Simulation summary

Task: estimate the r²SCAN, corrected for spin-orbit coupling result for cerussite (PbCO3) (Pnma).
Answer: computed band gap Eg 3.55 eV
In the lab, it shows a band gap of 4.4 eV.

Q: What does PBE give for PbBiO2Cl (Cmcm)?
A: The lattice parameter a is 5.718 Å, the b lattice parameter is 12.726 Å and the cell parameter along the c axis is 5.658 Å.
Experimentally, PbBiO2Cl (Cmcm) has a = 5.627, b = 12.425, c = 5.575 Å (diffraction, on the paper's own axes).

Task: estimate the optB88-vdW result for NaOsO3 (Pnma).
Answer: lattice parameter a 5.406 Å, b lattice parameter 7.593 Å and cell parameter along the c axis 5.339 Å
Experiment gives it a = 5.384, b = 7.58, c = 5.328 Å (synchrotron powder XRD, on the paper's own axes).

Q: What does RPBE give for triclinic copper tungstate (P-1) (remark: it relaxed far from the starting structure)?
A: The C33 is 137 GPa, the C44 is 49.8 GPa and the C66 is 49.6 GPa.

Task: estimate the PBE0 result for orthorhombic strontium plumbate (Pnma).
Answer: V/N 14.5 Å³/atom
When it is measured, the volume is 14.54 Å³/atom (diffraction).

Q: What does PET-OMat (a learned potential that was trained on PBE), at its own relaxed structure and not DFT's give for C40 NbSi2 (P6222)?
A: The heat of formation is -0.54 eV atom⁻¹.
As measured, it has a formation enthalpy of -0.4771 eV/atom (hexagonal, 298 K).

Task: estimate the optB86b-vdW result for UB4 (P4/mbm).
Answer: magnetization M 0.00 Bohr magnetons per atom

Q: What does vdW-DF3-opt2 give for zirconium tin carbide MAX phase?
A: The lattice parameter a is 3.364 Å and the cell parameter along the c axis is 14.569 Å.
In experiments on it, a = 3.358, c = 14.57 Å (211 MAX phase).

Q: What does SCAN give for bismuth thiophosphate (BiPS4) (Ibca)?
A: The V/N is 24.6 Å³/atom.
When it is measured, the volume is 24.13 Å³/atom (diffraction).

Task: estimate the HSE06 result for rhombohedral cesium germanium bromide (R3m).
Answer: computed min. direct gap 2.12 eV

Q: What does r²SCAN+D3 give for yttrium orthoaluminate perovskite?
A: The bulk elastic modulus is 214 GPa.
In the lab, it shows a bulk modulus of 204 GPa (room-temperature measured value quoted from Poirier).

Task: estimate the BEEF-vdW result for LaIr3 (R-3m).
Answer: lattice parameter a 5.432 Å and cell parameter along the c axis 26.799 Å
When it is measured, a = 5.32, c = 26.34 Å (rhombohedral PuNi3 type, hexagonal setting, diffraction).

Task: estimate the BLYP result for fangite (Tl3AsS4) (remark: it relaxed far from the starting structure).
Answer: computed min. direct gap 1.90 eV
When Tl3AsS4 (Pnma) is measured, the band gap is 1.8 eV.

Q: What does AM05 give for rock-salt barium sulfide (Fm-3m)?
A: The C33 is 95.2 GPa, the C44 is 18.7 GPa and the C66 is 18.7 GPa.

Q: What does r²SCANh give for niobium pentabromide (NbBr5) (P-1) (geometry: r2SCAN-rVV10)?
A: The computed band gap Eg is 2.36 eV.
As measured, NbBr5 (phase not stated) has a band gap of 2.0 eV.

Q: What does HSE06 give for ZB indium arsenide (remark: of the electrons alone, at long wavelengths)?
A: The RI is 3.51 and the double refraction is 0.000.
In the lab, InAs (F-43m) shows a refractive index of 3.516 (cubic, at 1380 nm).

Task: estimate the revPBE result for GdPd3 (Pm-3m).
Answer: m_spin(Gd) 6.95 Bohr magnetons

Q: What does LDA give for GdRh (Pm-3m)?
A: The lattice parameter a is 3.368 Å.
Measurements on GdRh (Pm-3m) find a = 3.442 Å (CsCl type).

Q: What does revTPSS give for diamond cubic silicon (Fd-3m)?
A: The V/N is 20.1 Å³/atom.
In experiments on it, the volume is 20.02 Å³/atom (300 K, diffraction).

Task: estimate the LAK result for KTP-type rubidium titanyl phosphate.
Answer: C33 170 GPa, C44 57.3 GPa and C66 47.5 GPa

Task: estimate the revPBE result for sursassite (Mn2Al3Si3O11(OH)3).
Answer: bulk elastic modulus 114 GPa

Task: estimate the MS2 result for Pt2Al3 (P-3m1).
Answer: lattice parameter a 4.204 Å and cell parameter along the c axis 5.175 Å
In the lab, it shows a = 4.207, c = 5.173 Å (Ni2Al3 type, powder XRD with LaB6 standard).

Task: estimate the vdW-DF3-opt2 result for cobalt titanate (CoTiO3) (R-3) (remark: the same as without the splitting, since it is a metal in vdW-DF3-opt2).
Answer: highest zone-center phonon frequency with LO-TO splitting 646 cm^-1

Task: estimate the optB86b-vdW result for PrLuSe3 (Cmcm).
Answer: heat of formation -1.91 eV atom⁻¹